We ran DFT (r2SCAN) on Nd3YSe6 (R3) and found that its heat of formation is -2.15 eV/atom.
We ran DFT (r2SCAN) on AlN2Pb2Zr4 (R3m) and found that its calculated VBM–CBM gap is 0.00 eV.
When the (011) surface of LaCdTiNbO7 (Imma) is calculated with DFT (PBEsol) (remark: may be polar), the surface formation energy is 1.34 J/m^2.
We ran r2SCAN+rVV10 on SrNb6O16 (Amm2) and found that its heat of formation is -3.00 eV/atom.
We ran RPBE on the PrPtSn(11-21) surface (P-62m) and found that its H adsorption energy (RPBE) is -0.44 eV, its *CH3 adsorption energy ΔE from RPBE is 0.74 eV and its RPBE-calculated ΔE_ads(H) − ΔE_ads(CH3) is -1.17 eV.
We ran r2SCAN+rVV10 on Ba2BeIn2Se6 (Cc) and found that its magnetization M is 0.00 μB/atom.
When the K2Sc6Te9(0001) surface (P63/mcm) is calculated with r2SCAN+rVV10, the workfunction is 1.07 eV.
We ran r2SCAN+rVV10 on Ba3C6Sr (Pm) and found that its heat of formation is -0.15 eV/atom.
We ran DFT-LDA on LiCa2Os3 (P63/mmc) and found that its magnetization M is 0.00 μB/atom.
We ran hybrid DFT (HSE06) on BiCaClO2 (P21/m) and found that its calculated E_g^dir is 4.96 eV.
When Ta19Nb4Pb2 (P4/mmm) is calculated with DFT (r2SCAN), the surface energy weighted by Wulff facet area fractions is 0.83 J/m^2, the fraction of the Wulff shape covered by the predominant {hkl} family is 76 %, the ECS flatness is 5.63, the elongation of the Wulff polyhedron is 1, the Wulff crystal sphericity is 0.58 and the E_form (5 nm NP) is 0.229 eV/atom.
When Ca3Fe12LiO48Ti16 (Cm) is calculated with r2SCAN+U, the average volume per atom is 10.4 Å³ per atom.
When CsCu4Ni20Ta4Te4 (P4/mmm) is calculated with r2SCAN+rVV10, the heat of formation is -0.24 eV/atom.
When La3O13Si4Y (P-1) is calculated with DFT (r2SCAN), the average volume per atom is 13.5 Å³ per atom.
We ran DFT (r2SCAN) on Hf4MgN12Ti7 (P2/m) and found that its magnetization M is 0.00 μB/atom.
We ran G0W0@r2SCAN (with r2SCAN's spin-orbit coupling added) on rhombohedral germanium selenide and found that its calculated spin-orbit-corrected G0W0 minimum direct gap is 0.82 eV and its calculated difference between the direct and fundamental band gaps (G0W0+SOC) is 0.23 eV.
We ran hybrid DFT (HSE06) on In3Li3Se4SiTe4 (P-4) and found that its calculated E_g^dir is 2.78 eV and its calculated band-gap energy (incl. SOC) is 2.51 eV.
When CeOsSi (P4/nmm) is calculated with DFT (r2SCAN) (remark: the magnetic order is undecided), the largest local moment is 0.81 Bohr magnetons, the volume magnetization μ_0M is 0.00 T, the magnitude of the spin polarization at the Fermi level is 0.00 % and the energy change from FM to the most stable non-FM ordering is -2 meV per magnetic atom.
We ran DFT (r2SCAN) on Ge7Hf8Te8 (P-4m2) (spin polarization neglected) and found that its average volume per atom is 22.2 Å³ per atom.
When the (110) surface of TiMo2B4 (Immm) is calculated with DFT (r2SCAN), the surface formation energy is 2.78 J/m^2.
When N8Sc3Ti4W (C2/m) is calculated with DFT (r2SCAN), the G-modulus is 185 GPa and the E-modulus is 454 GPa.
We ran r2SCAN+U on Zn11Fe6Ti6O32 (R32) and found that its bulk modulus K is 171 GPa.
When HO13P3Yb5 (P63) is calculated with the free ion's multiplets, the 300 K effective moment of the f-block ion in the free-ion limit is 0.00 Bohr magnetons.
When Mg2GeSe4 (Pnma) is calculated with derived from HSE06, and from the study of doping limits (r2SCAN, against HSE06's band edges), the energy span from the hole-doping limit to the electron-doping limit is 1.94 eV.
We ran r2SCAN+D4 on the PRa2(10-17) surface (R-3m) and found that its surface formation energy is 0.31 J/m^2.
We ran r2SCAN+D4 on the S6Sc2Ta(13-3) surface (C2/m) (remark: perhaps lowered by a distortion) and found that its surface formation energy is 0.25 J/m^2.
When Li2TiTeO6 (Pnn2) is calculated with DD-r2SCANH with spin-orbit coupling, the calculated VBM–CBM gap is 5.22 eV. In experiments on it, the band gap is 3.67 eV.
We ran DFT (PBEsol) on MoP8Ta6Ti (Cmm2) and found that its G-modulus is 125 GPa and its E-modulus is 314 GPa.
We ran the study of doping limits (r2SCAN, against HSE06's band edges) on Mg3O16Pt4Zn5 (P2) and found that its CBM energy minus n-type Fermi-level pinning energy is 1.19 eV, its p-type doping limit relative to the valence band maximum is 0.89 eV and its min(n-type doping limit below CBM, p-type doping limit above VBM) is 0.89 eV.
We ran DFT (r2SCAN) on S5Y7Zn (Cmcm) and found that its bulk modulus K is 85 GPa.
We ran HSE06+D3 on As2B3P (Cc) and found that its calculated E_g^dir is 2.56 eV, its calculated band-gap energy (incl. SOC) is 1.75 eV, its theoretical density is 4.72 g/cc and its ΔE vs. competing phases is 4 meV per atom.
We ran r2SCAN+D4 on Ba3Se5V (I4/mcm) and found that its theoretical density is 5.22 g/cc and its ΔE vs. competing phases is 11 meV per atom.